Calculated properties

formula, symmetry, system, experiment, method, remark, result
tetragonal HfO₈SiTiZr, No. 119, +0.8% (001) biaxial strain, -, CHGNet 0.3.0 (machine-learned potential), -, volume 11.9 A^3/atom
orthorhombic Ag₂CdTl, No. 25, -3% [100] uniaxial strain, -, r²SCAN, doubtful, average band velocity magnitude at EF 9.906 10⁵ m/s
trigonal Cu₂HfO₄Zn, No. 164, -, -, GGA-PBE, -, density ρ 6.915 g/cm^3; mean nearest-neighbour (NN) spacing 1.903 Å; lattice constant a 3.237 Å; c 11.51 Å; ⟨d⟩ from the Hf site to its 6 NNs 2.128 Å
tetragonal Br₂H₂K₂Sr, No. 123, -, -, HSE06@PBE, -, calculated lowest direct bandgap 4.037 eV
hexagonal graphite (carbon), -, +2% (0001) biaxial strain, -, DFT-LDA, doubtful, lowest ω_opt(Γ) (< 0 if imaginary) 38.82 cm-1
trigonal ordered Ga₀.₅Al₀.₅N, No. 156, +0.8% (0001) biaxial strain, -, HSE06@PBE, -, calculated lowest direct bandgap 4.050 eV
pyrophanite (manganese titanate), No. 148, -, -, HSE, -, calculated energy band gap 3.05 eV
monoclinic Au₄Pd, No. 12, +1.5% (010) biaxial strain, -, MACE-MPA-0 (machine-learned potential), -, total energy per atom referenced to zero strain 3.655 meV per atom; direction-averaged in-plane stress σip (positive for tension) 2.288 GPa
monoclinic ordered Ge₀.₅Si₀.₅O₂, No. 4, +1.5% (001) biaxial strain, -, GGA-PBE, -, lattice constant a 5.156 Å; lattice parameter b 5.192 Å; c 7.127 Å; density ρ 2.867 g/cm^3; mean nearest-neighbour (NN) spacing 1.673 Å; shortest Ge nearest-neighbour distance 1.753 Å
orthorhombic NiGe, Pnma, -0.8% biaxial strain in the (010) plane, -, GGA-PBE, doubtful, total energy per atom referenced to zero strain 1.033 meV per atom
orthorhombic ordered Cd₀.₂₅Zn₀.₇₅Se, No. 38, -, -, GGA-PBEsol, without LO-TO splitting, top zone-centre optical mode 228 cm-1
tetragonal ordered Ba₀.₅Sr₀.₅TiO₃, No. 107, -, -, GLLB-SC, -, electron band mass 0.78 m0
trigonal Bi₂Mg₂Sr, No. 164, -, -, GGA-PBEsol, -, lattice constant a 4.791 Å; c 7.886 Å; density ρ 5.871 g/cm^3; mean nearest-neighbour (NN) spacing 3.025 Å
Li2Ag3In3, Cm, +3% biaxial strain in the (001) plane, -, PBE+D3(BJ), "doubtful: the k-mesh, or the interpolation on it, may be too coarse", DOS within ~0.2 eV of EF 0.303 states/eV per atom
Ruddlesden-Popper Ba2SnO4, I4/mmm, +1.5% biaxial strain in the (001) plane, unstrained Ba2SnO4 (I4/mmm): volume = 16.17 Å³/atom (diffraction), rigid-ion Morse (force field), -, volume 16.7 A^3/atom
tetragonal NiPdZn₂, No. 123, -0.8% [110] uniaxial strain, -, PET-OMat-S (machine-learned potential), -, volume 13.2 A^3/atom